Relaxed structures from a DFT study of Ag on Ta's site in Ta3N5 (Cmcm)

They can include metastable forms and reference structures, such as a clean host or a free molecule. Learned potentials proposed many of the starting structures, and made any amorphous part.

A periodic cell (AgN50Ta29, net moment 2 μB), relaxed in DD-RSH-CAM with forces of up to 0.23 eV/Å left:
80
Lattice="0 -10.2616 0 0 0 10.2984 -9.6807 -5.1308 0" pbc="T T T"
Ta -7.683 -11.663 0.593
Ta -3.854 -11.624 0.622
Ta -5.813 -6.491 0.627
Ta -1.987 -6.524 0.612
N -9.679 -12.23 0.729
Ta -9.675 -6.502 0.685
N -5.783 -12.25 0.754
N -7.754 -7.107 0.767
N -3.892 -7.113 0.751
N -1.922 -1.975 0.775
N -9.676 -14.918 1.195
N -7.71 -9.815 1.225
N -3.872 -9.787 1.222
N -5.804 -4.655 1.216
N -1.974 -4.672 1.232
N -7.718 -12.714 2.538
Ta -0.011 -8.131 2.496
N -9.672 -7.604 2.538
N -5.796 -7.601 2.537
N -1.968 -7.562 2.533
Ta -7.654 -8.321 2.553
Ta -3.875 -8.264 2.58
Ta -2.026 -3.175 2.565
Ta -5.827 -3.134 2.585
N -3.874 -2.458 2.556
N -3.879 -9.776 3.938
N -0.017 -9.758 3.858
N -5.805 -4.649 3.932
N -7.654 -9.789 3.957
N -1.985 -4.641 3.957
N -9.679 -12.117 4.181
N -7.692 -7.133 4.337
N -5.79 -12.241 4.36
N -3.877 -7.102 4.359
Ta -9.647 -6.785 4.38
N -1.951 -1.951 4.36
Ta -3.887 -11.616 4.546
Ta -7.791 -11.707 4.596
Ta -1.877 -6.559 4.59
Ta -5.773 -6.478 4.562
N -9.344 -15.135 5.011
Ta -7.693 -8.896 5.731
Ta -1.964 -3.741 5.738
Ta -3.856 -8.857 5.775
Ta -5.826 -3.715 5.78
N -7.656 -13.288 5.933
N -5.808 -8.282 5.932
N -2.012 -8.164 5.934
N -9.661 -8.099 5.916
N -3.85 -3.145 5.926
N -7.859 -10.705 6.392
N -3.836 -10.739 6.371
N -5.824 -5.607 6.368
N -1.837 -5.562 6.385
Ag -0.636 -9.757 6.915
Ta -7.77 -12.284 7.66
Ta -3.868 -12.269 7.735
Ta -5.791 -7.134 7.742
Ta -1.911 -7.111 7.691
N -5.763 -12.974 7.755
N -7.728 -7.847 7.768
N -3.897 -7.828 7.766
N -1.933 -2.713 7.76
N -0.003 -7.621 7.936
Ta -9.663 -7.321 7.966
N -0.019 -0.49 8.942
N -7.628 -10.747 9.087
N -3.847 -10.746 9.085
N -5.813 -5.617 9.082
N -2.036 -5.602 9.092
N -7.728 -13.43 9.542
N -9.674 -8.351 9.593
N -5.796 -8.285 9.559
N -1.949 -8.288 9.557
N -3.872 -3.149 9.562
Ta -7.66 -8.933 9.686
Ta -3.866 -8.887 9.674
Ta -0.003 -8.824 9.664
Ta -5.816 -3.76 9.664
Ta -2.015 -3.789 9.699

A periodic cell (AgN50Ta29), relaxed in DD-RSH-CAM with forces of up to 0.79 eV/Å left:
80
Lattice="0 -10.2616 0 0 0 10.2984 -9.6807 -5.1308 0" pbc="T T T"
Ta -7.671 -11.659 0.579
Ta -3.849 -11.622 0.629
Ta -5.807 -6.489 0.632
Ta -1.987 -6.525 0.598
N -9.677 -12.211 0.72
Ta -9.663 -6.509 0.704
N -5.781 -12.248 0.763
N -7.744 -7.103 0.759
N -3.887 -7.114 0.763
N -1.922 -1.975 0.765
N -9.651 -14.904 1.185
N -7.706 -9.816 1.229
N -3.872 -9.786 1.226
N -5.801 -4.654 1.222
N -1.975 -4.678 1.235
N -7.716 -12.734 2.547
Ta -0.004 -8.099 2.46
N -9.671 -7.628 2.491
N -5.799 -7.597 2.549
N -1.959 -7.585 2.542
Ta -7.66 -8.333 2.556
Ta -3.879 -8.264 2.587
Ta -2.019 -3.192 2.557
Ta -5.818 -3.136 2.587
N -3.866 -2.459 2.558
N -0.068 -9.91 3.77
N -3.873 -9.779 3.942
N -5.8 -4.649 3.939
N -7.672 -9.779 3.965
N -1.96 -4.645 3.962
N -9.675 -12.129 4.182
N -7.712 -7.113 4.342
Ta -9.664 -6.768 4.345
N -5.785 -12.236 4.358
N -3.877 -7.102 4.364
N -1.948 -1.972 4.365
Ta -3.885 -11.623 4.549
Ta -7.789 -11.71 4.601
Ta -1.872 -6.563 4.588
Ta -5.779 -6.481 4.564
N -9.449 -15.062 4.958
Ta -7.717 -8.882 5.742
Ta -1.943 -3.737 5.746
Ta -3.863 -8.86 5.777
Ta -5.814 -3.714 5.785
N -7.642 -13.28 5.937
N -5.819 -8.276 5.931
N -2.014 -8.18 5.932
N -3.839 -3.144 5.931
N -9.667 -8.096 5.965
N -7.86 -10.698 6.394
N -3.852 -10.742 6.375
N -5.822 -5.605 6.373
N -1.845 -5.568 6.383
Ag -0.682 -9.733 6.938
Ta -7.764 -12.276 7.656
Ta -3.867 -12.27 7.74
Ta -5.788 -7.134 7.742
Ta -1.913 -7.106 7.692
N -5.758 -12.976 7.763
N -7.72 -7.851 7.787
N -3.895 -7.829 7.767
N -1.937 -2.719 7.782
N 0 -7.592 7.943
Ta -9.66 -7.327 7.963
N -0.006 -0.478 8.907
N -7.614 -10.739 9.093
N -3.841 -10.745 9.089
N -5.805 -5.617 9.087
N -2.039 -5.6 9.095
N -7.725 -13.425 9.543
Ta -9.674 -13.962 9.648
N -9.669 -8.346 9.603
N -5.785 -8.282 9.566
N -1.943 -8.287 9.559
N -3.876 -3.149 9.572
Ta -7.651 -8.921 9.69
Ta -3.86 -8.89 9.677
Ta -5.815 -3.762 9.664
Ta -2.017 -3.778 9.698

A periodic cell (AgN50Ta29, charge +4), relaxed in HSE06 with forces of up to 0.36 eV/Å left:
80
Lattice="0 -10.2616 0 0 0 10.2984 -9.6807 -5.1308 0" pbc="T T T"
Ta -7.731 -11.626 0.587
Ta -3.88 -11.63 0.588
Ta -9.618 -6.487 0.618
Ta -5.747 -6.479 0.602
N -5.809 -12.25 0.742
Ta -1.927 -6.513 0.672
N -1.907 -1.969 0.732
N -9.662 -12.261 0.769
N -7.693 -7.101 0.751
N -3.838 -7.117 0.768
N -9.66 -14.92 1.219
N -7.655 -9.775 1.202
N -3.842 -9.783 1.208
N -5.837 -4.648 1.205
N -1.993 -4.635 1.227
Ta -7.619 -8.254 2.53
N -9.65 -7.524 2.528
Ta -2.01 -3.075 2.528
N -3.889 -2.425 2.55
Ta -9.653 -13.376 2.617
N -7.741 -12.672 2.573
Ta -3.816 -8.292 2.604
N -5.729 -7.593 2.58
N -1.917 -7.542 2.55
Ta -5.829 -3.119 2.558
N -7.768 -9.734 3.922
N -5.687 -4.655 3.906
N -1.882 -4.553 3.888
N -9.549 -14.92 4.003
N -3.793 -9.793 3.952
Ta -9.615 -6.591 4.239
N -7.677 -7.061 4.327
N -0.034 -7.035 4.321
N -5.817 -12.246 4.367
Ta -1.894 -6.348 4.387
N -1.938 -1.972 4.376
Ta -7.749 -11.605 4.488
Ta -3.896 -11.641 4.519
N -3.771 -7.19 4.49
Ta -5.742 -6.474 4.498
Ta -7.823 -8.852 5.73
Ag -9.57 -13.949 5.826
Ta -4.103 -8.889 5.798
Ta -5.768 -3.776 5.759
Ta -1.919 -3.67 5.782
N -7.639 -13.306 5.869
N -5.887 -8.346 5.901
N -9.669 -7.962 5.894
N -3.833 -3.169 5.906
N -7.835 -10.685 6.347
N -1.876 -5.651 6.27
N -5.832 -5.636 6.329
N -4.088 -10.789 6.362
N -1.911 -9.79 6.443
N -1.123 -10.549 6.712
N -3.75 -7.79 7.53
N -5.802 -12.984 7.713
Ta -3.913 -12.295 7.724
Ta -7.747 -12.231 7.663
N -7.705 -7.769 7.744
N -0.027 -7.733 7.667
N -1.936 -2.729 7.729
Ta -5.778 -7.103 7.75
Ta -1.892 -6.92 7.816
Ta -9.647 -7.224 7.928
N -9.619 -5.605 9.025
N -7.696 -10.724 9.063
N -3.802 -10.744 9.064
N -5.752 -5.608 9.068
N -1.89 -5.559 9.112
N -7.758 -13.389 9.49
N -9.642 -8.316 9.534
N -5.715 -8.289 9.481
N -1.905 -8.242 9.526
N -3.887 -3.155 9.546
Ta -9.664 -13.972 9.718
Ta -7.632 -8.897 9.669
Ta -3.798 -8.906 9.708
Ta -5.836 -3.738 9.675
Ta -1.986 -3.693 9.739

A periodic cell (AgN50Ta29, charge +3, atomic moments summing to 0.8 μB), relaxed in HSE06 with forces of up to 0.44 eV/Å left:
80
Lattice="0 -10.2616 0 0 0 10.2984 -9.6807 -5.1308 0" pbc="T T T"
Ta -7.731 -11.63 0.583
Ta -3.874 -11.635 0.586
Ta -9.609 -6.475 0.6
Ta -5.747 -6.48 0.595
N -5.806 -12.246 0.737
N -7.688 -7.1 0.743
Ta -1.929 -6.516 0.672
N -1.897 -1.971 0.718
N -9.664 -12.252 0.752
N -3.843 -7.12 0.767
N -9.667 -14.912 1.178
N -7.672 -9.774 1.196
N -3.847 -9.787 1.204
N -5.822 -4.65 1.197
N -1.991 -4.639 1.228
Ta -7.621 -8.257 2.53
N -1.924 -7.553 2.542
N -9.648 -7.532 2.504
Ta -5.823 -3.112 2.547
Ta -2.003 -3.083 2.516
N -3.872 -2.426 2.528
Ta -9.656 -13.388 2.608
N -7.74 -12.695 2.562
Ta -3.824 -8.293 2.604
N -5.734 -7.591 2.576
N -9.633 -14.962 3.905
N -3.792 -9.794 3.94
N -7.724 -9.739 3.923
N -5.697 -4.651 3.894
N -1.887 -4.561 3.886
Ta -9.63 -6.589 4.208
N -5.795 -12.243 4.329
N -7.685 -7.058 4.324
N -0.021 -6.999 4.278
Ta -1.888 -6.354 4.379
N -1.936 -1.988 4.371
Ta -7.747 -11.623 4.509
Ta -3.89 -11.639 4.518
N -3.779 -7.191 4.482
Ta -5.75 -6.463 4.498
Ta -7.826 -8.854 5.718
Ta -5.776 -3.756 5.747
Ag -9.589 -13.935 5.792
Ta -4.105 -8.895 5.793
Ta -1.921 -3.675 5.787
N -7.602 -13.282 5.885
N -5.886 -8.354 5.9
N -9.674 -7.972 5.901
N -3.832 -3.162 5.9
N -1.876 -5.662 6.261
N -5.822 -5.635 6.325
N -4.088 -10.79 6.352
N -7.884 -10.679 6.351
N -1.792 -9.786 6.452
N -1.208 -10.662 6.831
N -3.747 -7.814 7.523
N -5.786 -12.987 7.726
Ta -3.915 -12.299 7.715
Ta -7.759 -12.241 7.656
N -7.704 -7.76 7.736
N -0.037 -7.686 7.737
Ta -5.773 -7.102 7.736
N -1.942 -2.787 7.74
Ta -1.883 -6.924 7.828
Ta -9.64 -7.228 7.912
N -9.591 -5.598 9.004
N -3.796 -10.75 9.055
N -7.668 -10.725 9.059
N -5.742 -5.608 9.059
N -1.894 -5.563 9.117
N -7.748 -13.388 9.488
N -9.638 -8.316 9.524
N -5.718 -8.285 9.473
N -1.923 -8.253 9.534
N -3.88 -3.153 9.555
Ta -9.666 -13.957 9.688
Ta -7.634 -8.899 9.663
Ta -3.808 -8.914 9.706
Ta -5.826 -3.736 9.666
Ta -1.981 -3.697 9.725

A periodic cell (AgN50Ta29, charge +2), relaxed in HSE06 with forces of up to 0.30 eV/Å left:
80
Lattice="0 -10.2616 0 0 0 10.2984 -9.6807 -5.1308 0" pbc="T T T"
Ta -3.873 -11.623 0.6
Ta -5.821 -6.513 0.615
Ta -1.986 -6.525 0.618
Ta -0.029 -1.361 0.648
Ta -7.685 -11.683 0.651
N -7.78 -7.132 0.748
N -5.783 -12.259 0.765
N -3.895 -7.121 0.755
N -0.003 -7.124 0.764
N -1.942 -1.987 0.769
N -7.693 -9.813 1.229
N -3.871 -9.795 1.216
N -5.82 -4.665 1.202
N -1.994 -4.667 1.237
N -0.028 -9.812 1.26
N -7.708 -12.688 2.538
Ta -0.016 -8.159 2.536
N -5.811 -7.587 2.544
Ta -7.674 -8.277 2.556
Ta -3.88 -8.268 2.576
N -1.961 -7.618 2.551
Ta -2.028 -3.159 2.581
Ta -5.806 -3.149 2.599
N -3.884 -2.46 2.588
N 0 -2.403 2.579
N -7.747 -9.769 3.919
N -3.929 -9.782 3.931
N -5.774 -4.68 3.909
N -1.966 -4.615 3.962
N -9.261 -14.822 4.123
N -0.014 -6.96 4.172
Ta -9.655 -6.615 4.319
N -5.829 -12.284 4.42
N -7.714 -7.153 4.359
N -3.875 -7.122 4.362
N -1.93 -1.862 4.364
Ta -7.791 -11.627 4.45
Ta -3.903 -11.602 4.538
Ta -5.771 -6.512 4.542
Ta -1.881 -6.552 4.597
N -8.708 -14.655 5.288
N -7.925 -13.663 5.589
Ta -1.918 -3.737 5.746
Ta -7.731 -8.875 5.758
Ta -3.861 -8.859 5.779
Ta -5.756 -3.773 5.768
N -5.832 -8.3 5.917
N -1.997 -8.181 5.929
N -9.666 -8.013 5.889
N -3.851 -3.206 5.91
N -7.799 -10.81 6.308
N -3.845 -10.756 6.364
N -5.803 -5.628 6.362
N -1.816 -5.558 6.394
Ag -0.656 -9.78 6.889
N -5.878 -12.978 7.621
Ta -3.898 -12.283 7.715
Ta -5.803 -7.17 7.738
Ta -1.914 -7.122 7.694
N -1.957 -2.686 7.745
Ta -7.79 -12.176 7.78
N -7.743 -7.912 7.75
N -3.904 -7.843 7.751
N -9.67 -12.783 7.934
Ta -0.004 -2.188 7.943
N -0.021 -0.496 8.956
N -7.701 -10.758 9.089
N -3.886 -10.758 9.07
N -5.855 -5.638 9.071
N -2.031 -5.613 9.101
N -3.916 -3.166 9.504
N -7.733 -13.425 9.581
N -5.811 -8.301 9.559
N -1.951 -8.294 9.55
N -0.018 -3.233 9.568
Ta -7.689 -8.912 9.723
Ta -3.872 -8.898 9.676
Ta -0.011 -8.816 9.688
Ta -5.841 -3.794 9.682
Ta -2.034 -3.791 9.702

A periodic cell (AgN50Ta29, charge +1, atomic moments summing to 0.7 μB), relaxed in HSE06 with forces of up to 0.19 eV/Å left:
80
Lattice="0 -10.2616 0 0 0 10.2984 -9.6807 -5.1308 0" pbc="T T T"
Ta -7.74 -11.623 0.596
Ta -3.872 -11.64 0.602
Ta -9.615 -6.454 0.575
Ta -5.758 -6.485 0.604
N -9.669 -12.212 0.74
N -5.805 -12.24 0.748
N -7.701 -7.092 0.747
Ta -1.923 -6.516 0.688
N -1.892 -1.957 0.719
N -3.859 -7.118 0.788
N -9.668 -14.887 1.115
N -7.724 -9.757 1.206
N -3.867 -9.786 1.211
N -5.805 -4.654 1.209
N -1.958 -4.631 1.234
N -1.936 -7.573 2.545
N -9.658 -7.495 2.539
Ta -5.816 -3.113 2.547
Ta -1.961 -3.071 2.53
N -3.856 -2.418 2.521
Ta -9.657 -13.409 2.603
N -7.729 -12.714 2.557
Ta -3.85 -8.289 2.616
Ta -7.679 -8.242 2.567
N -5.768 -7.586 2.595
N -9.661 -14.99 3.747
N -3.8 -9.807 3.941
N -7.686 -9.738 3.931
N -5.709 -4.662 3.905
N -1.924 -4.583 3.88
N -0.003 -6.921 4.223
N -5.782 -12.258 4.316
Ta -9.665 -6.502 4.303
N -7.716 -7.04 4.376
Ta -1.892 -6.371 4.379
N -1.948 -2.044 4.378
Ta -3.883 -11.655 4.515
Ta -7.746 -11.645 4.547
N -3.79 -7.197 4.477
Ta -5.759 -6.474 4.519
Ta -7.808 -8.867 5.728
Ta -4.045 -8.926 5.822
Ag -0.014 -8.63 5.785
Ta -5.781 -3.74 5.751
Ta -1.918 -3.713 5.789
N -7.59 -13.262 5.91
N -5.843 -8.363 5.914
N -3.841 -3.167 5.915
N 0 -3.015 5.938
N -1.902 -5.691 6.262
N -5.814 -5.631 6.341
N -4.111 -10.808 6.355
N -7.848 -10.685 6.367
N -1.735 -9.897 6.416
N -0.935 -0.506 6.389
N -3.759 -7.83 7.558
Ta -3.902 -12.296 7.724
Ta -7.745 -12.243 7.673
N -7.707 -7.74 7.725
Ta -5.772 -7.112 7.728
N -1.956 -2.783 7.744
N -5.768 -13.005 7.754
Ta -9.67 -7.207 7.848
N -0.027 -7.565 7.858
Ta -1.887 -6.936 7.859
N -9.608 -5.582 8.969
N -7.631 -10.713 9.074
N -3.813 -10.747 9.064
N -5.742 -5.609 9.068
N -1.94 -5.555 9.129
N -7.734 -13.389 9.505
N -9.645 -8.291 9.506
N -5.737 -8.278 9.488
Ta -9.671 -13.961 9.63
N -1.944 -8.25 9.562
N -3.87 -3.145 9.578
Ta -7.659 -8.884 9.672
Ta -3.824 -8.913 9.709
Ta -5.818 -3.739 9.671
Ta -1.964 -3.688 9.729

A periodic cell (AgN50Ta29), relaxed in HSE06 with forces of up to 0.90 eV/Å left:
80
Lattice="0 -10.2616 0 0 0 10.2984 -9.6807 -5.1308 0" pbc="T T T"
Ta -7.679 -11.659 0.581
Ta -3.854 -11.622 0.626
Ta -5.807 -6.49 0.627
Ta -1.987 -6.522 0.597
N 0 -7.077 0.718
Ta -9.666 -6.51 0.702
N -5.784 -12.245 0.763
N -7.744 -7.101 0.764
N -3.89 -7.115 0.761
N -1.926 -1.968 0.773
N -9.645 -14.9 1.178
N -7.707 -9.814 1.23
N -3.876 -9.784 1.23
N -5.803 -4.653 1.225
N -1.975 -4.676 1.235
N -7.724 -12.722 2.545
Ta -0.01 -8.098 2.473
N -9.674 -7.643 2.482
N -1.961 -7.574 2.542
Ta -7.66 -8.329 2.555
Ta -3.881 -8.259 2.588
N -5.797 -7.592 2.557
Ta -2.027 -3.187 2.561
Ta -5.823 -3.128 2.586
N -3.877 -2.457 2.562
N -0.114 -9.932 3.738
N -3.872 -9.78 3.94
N -5.802 -4.649 3.935
N -7.691 -9.779 3.961
N -1.958 -4.651 3.955
N -9.679 -12.146 4.196
N -7.715 -7.103 4.339
Ta -9.669 -6.789 4.331
N -5.796 -12.234 4.362
N -3.873 -7.105 4.373
N -1.96 -1.977 4.362
Ta -7.791 -11.711 4.608
Ta -3.892 -11.622 4.55
Ta -1.878 -6.569 4.598
Ta -5.777 -6.482 4.564
N -9.472 -15.111 4.939
Ta -7.714 -8.882 5.743
Ta -1.954 -3.743 5.741
Ta -3.851 -8.864 5.783
Ta -5.823 -3.719 5.783
N -7.648 -13.285 5.944
N -5.817 -8.278 5.927
N -2.001 -8.196 5.947
N -9.673 -8.108 5.949
N -3.849 -3.151 5.929
N -7.835 -10.696 6.395
N -3.852 -10.746 6.377
N -5.83 -5.609 6.376
N -1.864 -5.573 6.385
Ag -0.398 -9.62 6.938
Ta -7.747 -12.273 7.667
Ta -3.867 -12.276 7.737
Ta -5.793 -7.142 7.738
Ta -1.92 -7.12 7.689
N -5.757 -12.98 7.762
N -7.728 -7.85 7.779
N -3.902 -7.838 7.765
N -1.939 -2.722 7.773
N -9.675 -12.682 7.965
Ta -9.671 -7.321 7.955
N -0.014 -0.476 8.9
N -7.617 -10.736 9.089
N -3.85 -10.748 9.087
N -5.805 -5.618 9.085
N -2.044 -5.6 9.092
N -7.722 -13.424 9.543
N -9.672 -8.332 9.611
N -5.792 -8.283 9.567
N -1.948 -8.292 9.556
N -3.874 -3.15 9.575
Ta -9.679 -13.959 9.658
Ta -7.657 -8.919 9.694
Ta -3.865 -8.893 9.681
Ta -5.813 -3.765 9.671
Ta -2.015 -3.782 9.701

A periodic cell (AgN50Ta29, charge -1, atomic moments summing to 0.8 μB), relaxed in HSE06:
80
Lattice="0 -10.2616 0 0 0 10.2984 -9.6807 -5.1308 0" pbc="T T T"
Ta -7.731 -11.633 0.607
Ta -3.859 -11.637 0.618
Ta -9.674 -6.504 0.612
Ta -5.811 -6.508 0.619
Ta -1.938 -6.504 0.61
N 0 -7.099 0.733
N -5.8 -12.242 0.765
N -7.748 -7.104 0.769
N -3.878 -7.111 0.764
N -1.933 -1.974 0.771
N -7.75 -9.789 1.22
N -3.883 -9.786 1.224
N -0.004 -9.777 1.212
N -5.803 -4.655 1.224
N -1.935 -4.658 1.221
Ta -0.011 -8.232 2.541
N -0.001 -2.48 2.545
N -7.743 -12.678 2.574
Ta -7.767 -8.272 2.571
Ta -3.891 -8.247 2.563
N -5.815 -7.585 2.566
N -1.941 -7.547 2.571
Ta -5.814 -3.115 2.569
Ta -1.934 -3.137 2.572
N -3.867 -2.448 2.57
N -0.003 -9.859 3.714
N -7.769 -9.808 3.937
N -3.865 -9.787 3.928
N -5.813 -4.654 3.93
N -1.911 -4.677 3.935
N -5.787 -12.238 4.366
N -0.002 -7.161 4.404
N -7.747 -7.122 4.366
N -3.895 -7.107 4.364
N -1.93 -1.993 4.37
Ta -3.849 -11.644 4.531
Ta -9.674 -6.496 4.549
Ta -5.824 -6.507 4.534
Ta -7.714 -11.678 4.569
Ta -1.966 -6.544 4.569
Ag -0.005 -8.874 5.676
Ta -7.752 -8.91 5.751
Ta -3.896 -8.908 5.76
Ta -5.785 -3.772 5.771
Ta -1.922 -3.776 5.751
N -7.651 -13.369 5.936
N -9.673 -8.32 5.916
N -5.821 -8.28 5.914
N -2.03 -8.233 5.944
N -3.849 -3.151 5.912
N -9.674 -5.685 6.318
N -3.869 -10.756 6.368
N -7.705 -10.743 6.384
N -5.802 -5.624 6.368
N -1.968 -5.611 6.382
N -5.773 -12.976 7.742
Ta -7.729 -12.291 7.716
Ta -3.847 -12.285 7.725
N -7.744 -7.842 7.738
N -3.9 -7.846 7.748
Ta -5.805 -7.155 7.728
Ta -1.921 -7.16 7.724
Ta -9.67 -7.122 7.719
N -1.925 -2.703 7.732
N -9.675 -12.84 7.847
N -7.715 -10.739 9.08
N -3.863 -10.748 9.08
N -9.674 -5.601 9.067
N -5.803 -5.618 9.08
N -1.956 -5.609 9.081
N -7.722 -13.425 9.544
N -1.951 -8.295 9.543
N -3.858 -3.156 9.548
N 0.001 -3.142 9.541
Ta -0.001 -8.867 9.649
N -5.817 -8.286 9.553
Ta -7.75 -8.891 9.671
Ta -3.886 -8.893 9.675
Ta -5.8 -3.764 9.679
Ta -1.936 -3.764 9.677

A periodic cell (AgN50Ta29, charge -2), relaxed in HSE06 with forces of up to 0.15 eV/Å left:
80
Lattice="0 -10.2616 0 0 0 10.2984 -9.6807 -5.1308 0" pbc="T T T"
Ta -7.731 -11.631 0.612
Ta -3.857 -11.63 0.627
Ta -9.674 -6.488 0.583
Ta -5.814 -6.501 0.629
Ta -1.938 -6.503 0.618
N 0 -7.09 0.739
N -5.798 -12.233 0.771
N -7.753 -7.093 0.773
N -3.882 -7.104 0.77
N -1.929 -1.965 0.775
N -7.747 -9.787 1.226
N -3.891 -9.78 1.234
N -0.006 -9.768 1.16
N -1.941 -4.657 1.227
N -5.795 -4.649 1.232
Ta -0.012 -8.246 2.539
N -0.002 -2.513 2.537
N -7.74 -12.684 2.573
Ta -7.77 -8.275 2.575
Ta -3.892 -8.242 2.57
N -5.816 -7.577 2.567
N -1.944 -7.557 2.572
Ta -5.814 -3.11 2.574
Ta -1.934 -3.14 2.574
N -3.868 -2.438 2.57
N -9.672 -15.047 3.616
N -7.767 -9.811 3.941
N -3.864 -9.772 3.94
N -1.916 -4.68 3.939
N -5.814 -4.64 3.939
N -5.786 -12.223 4.366
N -0.002 -7.179 4.385
N -7.743 -7.116 4.36
N -3.897 -7.09 4.363
N -1.937 -1.987 4.363
Ta -3.848 -11.627 4.542
Ta -9.675 -6.487 4.5
Ta -5.828 -6.493 4.546
Ta -7.723 -11.691 4.593
Ta -1.959 -6.556 4.597
Ag -0.011 -8.966 5.566
Ta -7.754 -8.907 5.745
Ta -1.921 -3.776 5.743
Ta -3.883 -8.874 5.779
Ta -5.797 -3.739 5.784
N -9.675 -8.346 5.918
N -5.822 -8.262 5.917
N -3.85 -3.134 5.917
N -7.632 -13.328 5.966
N -2.051 -8.192 5.974
N -0.006 -0.588 6.286
N -7.705 -10.727 6.395
N -3.859 -10.74 6.376
N -5.814 -5.608 6.376
N -1.964 -5.595 6.396
Ta -7.743 -12.287 7.722
Ta -3.846 -12.274 7.728
N -7.745 -7.84 7.744
Ta -1.913 -7.155 7.733
Ta -9.673 -7.127 7.702
Ta -5.812 -7.142 7.731
N -1.926 -2.703 7.739
N -5.757 -12.97 7.766
N -3.919 -7.838 7.775
N -9.676 -12.763 7.915
N -9.67 -5.598 9.036
N -7.696 -10.73 9.091
N -3.869 -10.738 9.087
N -5.802 -5.607 9.088
N -1.979 -5.6 9.095
N 0 -3.144 9.543
N -7.713 -13.421 9.553
Ta -0.004 -8.849 9.623
N -5.826 -8.273 9.567
N -1.962 -8.295 9.551
N -3.851 -3.141 9.562
Ta -7.751 -8.888 9.674
Ta -3.894 -8.883 9.678
Ta -5.794 -3.752 9.681
Ta -1.936 -3.757 9.68

A periodic cell (AgN50Ta29, charge -3, atomic moments summing to 0.8 μB), relaxed in HSE06:
80
Lattice="0 -10.2616 0 0 0 10.2984 -9.6807 -5.1308 0" pbc="T T T"
Ta -7.735 -11.637 0.61
Ta -3.859 -11.631 0.629
Ta -9.677 -6.49 0.592
Ta -5.814 -6.503 0.631
Ta -1.935 -6.509 0.614
N -0.001 -7.089 0.74
N -5.799 -12.235 0.763
N -7.754 -7.096 0.772
N -3.883 -7.106 0.762
N -1.931 -1.965 0.773
N -7.751 -9.794 1.234
N -3.9 -9.78 1.233
N 0 -9.769 1.153
N -1.94 -4.664 1.233
N -5.79 -4.65 1.23
N -0.006 -2.521 2.543
N -7.728 -12.7 2.562
Ta -7.772 -8.267 2.581
Ta -3.902 -8.239 2.574
Ta -0.016 -8.234 2.57
N -5.825 -7.562 2.56
N -1.961 -7.575 2.563
Ta -5.811 -3.106 2.578
Ta -1.94 -3.135 2.581
N -3.865 -2.423 2.561
N -0.004 -9.894 3.639
N -7.702 -9.791 3.938
N -3.877 -9.769 3.935
N -1.981 -4.662 3.934
N -5.802 -4.636 3.932
N -3.907 -7.084 4.349
N -0.001 -7.019 4.279
N -5.777 -12.221 4.352
N -7.748 -7.102 4.362
N -1.934 -1.978 4.367
Ta -3.85 -11.619 4.546
Ta -9.677 -6.453 4.506
Ta -5.828 -6.484 4.55
Ta -7.746 -11.678 4.571
Ta -1.936 -6.547 4.575
Ag -0.003 -8.996 5.691
Ta -7.749 -8.906 5.742
Ta -1.924 -3.776 5.737
Ta -3.884 -8.855 5.769
Ta -5.791 -3.724 5.773
N -7.605 -13.291 5.946
N -9.676 -8.417 5.925
N -5.818 -8.248 5.917
N -3.851 -3.12 5.918
N -2.074 -8.156 5.953
N -9.671 -5.827 6.336
N -7.719 -10.724 6.391
N -3.851 -10.73 6.377
N -5.823 -5.6 6.377
N -1.945 -5.594 6.391
Ta -7.737 -12.287 7.705
Ta -3.844 -12.272 7.727
N -7.732 -7.869 7.75
Ta -9.67 -7.186 7.702
Ta -1.913 -7.155 7.711
Ta -5.811 -7.142 7.733
N -1.934 -2.731 7.746
N -5.749 -12.971 7.771
N -3.922 -7.841 7.781
N -9.673 -12.76 7.912
N -9.674 -5.626 9.044
N -7.681 -10.738 9.091
N -3.865 -10.738 9.083
N -5.805 -5.607 9.084
N -1.99 -5.607 9.094
N -7.717 -13.429 9.544
N -1.957 -8.304 9.542
Ta -0.003 -8.88 9.63
N -9.678 -8.312 9.575
N -5.824 -8.272 9.571
N -3.852 -3.139 9.569
Ta -7.75 -8.899 9.686
Ta -3.892 -8.884 9.68
Ta -5.795 -3.753 9.681
Ta -1.937 -3.767 9.685
